Ba₂YInAg₂S₂Se₄ [C2/m, monoclinic], uniaxial [100] strain of +0.75%
functional: GGA-PBEsol
hole effective mass m_h* harmonically averaged over directions: 0.418 m_e
energy relative to the unstrained structure: 0.231 meV per atom
uniaxial tensile stress (negative in compression): 0.404 GPa

PdPbI6 [R-3m], +1.5% biaxial strain in the (0001) plane, other dimensions held
functional: r2SCAN meta-GGA
remark: doubtful: the k-mesh, or the interpolation on it, may be too coarse
electronic DOS in a window of about ±0.2 eV centered on the Fermi energy: 0.409 states/eV per atom

C₃₀H₃₆Br₂N₂O₄ [P-1, triclinic]
functional: LAK
calculated energy gap: 2.10 eV

PbCl2-type stannous chloride
functional: rev-vdW-DF2
V/N: 26.6 A^3/atom
measured: volume 26.49 Å³/atom (diffraction)

CaAuBi [P6₃/mmc, hexagonal]
functional: SevenNet-0 (machine-learned potential)
shear modulus (VRH average): 9.45 GPa
VRH Young's modulus: 26.57 GPa
elastic constant C11: 81.57 GPa
elastic constant C12: 70.27 GPa
elastic constant C13: 29.01 GPa
elastic constant C33: 47.80 GPa

C₁₁H₂₀N₂O₃ [P1, triclinic]
functional: r²SCAN+D3(BJ)
remark: doubtful: the cell isn't fully relaxed
V/N: 8.1 A^3/atom
measured: volume 8.64 Å³/atom (298 K, diffraction)

NaInHfF6 [P312], +3% biaxial strain in the (10-10) plane
functional: AK13
calculated energy gap: 6.23 eV

AlZn₂SbO₆ [R3, rhombohedral], same cell size and shape as ScZn₂SbO₆
functional: GGA-PBEsol
CBM effective mass: 0.21 m_e

CaSnSb₂O₈ [Cmmm, orthorhombic]
functional: MACE-MPA-0 (machine-learned potential)
heat of formation: -1.91 eV atom⁻¹

Ce₂Rh₃Al [R-3m, rhombohedral], same cell size and shape as La₂Rh₃Al
functional: r2SCAN meta-GGA
electronic DOS in a window of about ±0.2 eV centered on the Fermi energy: 1.212 states/eV per atom
spin polarization around the Fermi energy: 60.54 %
largest single-site spin moment (m_max): 0.749 μ_B

W₂MoS₄Te₂ [Cm, monoclinic], uniaxial [010] strain of -1%
functional: HSE06+D3(BJ)
calculated energy gap: 1.25 eV

ZnPbO3 [R32], R32 order with 71% unlike pairs
functional: HSE06 hybrid DFT
V/N: 12.3 A^3/atom

In₂Ga₃P₄As [Cm, monoclinic], uniaxial [100] strain of -1%
functional: GGA-PBEsol
V/N: 22.4 A^3/atom

matlockite-type CaFCl, (001) biaxial strain, ε = +1.2%
functional: DD-r²SCANH
calculated smallest direct gap: 9.235 eV

SrCrO₂ [P4/mmm, tetragonal], (100) biaxial strain, ε = +2%
functional: SCAN
largest single-site spin moment (m_max): 3.109 μ_B

Ti₂MnIr₂PdAl₂ [P-4m2, tetragonal], (001) biaxial strain, ε = +1.6%
functional: TM
calculated energy gap: 0.00 eV

Fe₂CoMn₃ [P2/m, monoclinic], pressurized to 4 GPa
functional: GGA-PBEsol
electronic DOS in a window of about ±0.4 eV centered on the Fermi energy: 1.261 states/eV per atom
largest single-site spin moment (m_max): 1.113 μ_B

Mo₂Fe₃Co [P6₃/mmc, hexagonal]
functional: GGA-PBEsol
heat of formation: -0.06 eV atom⁻¹

Cs2RbVF6 [P-1]
functional: PBE+U
lattice parameter along the a axis: 6.638 Å
b: 6.638 Å
length of lattice vector c: 6.674 Å

In₂Sc₃AlN₆ [Pm, monoclinic]
functional: HSE12s
calculated energy gap: 2.58 eV

HfVS2Se2 [P-3m1]
functional: rVV10+SOC
electronic DOS in a window of about ±0.2 eV centered on the Fermi energy: 0.328 states/eV per atom
largest single-site spin moment (m_max): 1.189 μ_B
maximum absolute m_orb over all atomic sites: 0.015 μ_B

SnHgZn₂S₄ [I-42m, tetragonal], (001) biaxial strain, ε = -3%
functional: TASK
hole effective mass m_h* harmonically averaged over directions: 1.826 m_e

K₂MgCl₂Br₂ [I4/mmm, tetragonal]
functional: SCAN
V/N: 28.4 A^3/atom

HfPt2Se4Te2 [Cm]
functional: r²SCAN+D3(BJ)
lattice parameter along the a axis: 19.09 Å
b: 3.804 Å
length of lattice vector c: 6.044 Å
ρ: 8.626 g/cc
mean nearest-neighbor separation: 2.580 Å
conventional-cell β: 90.96 deg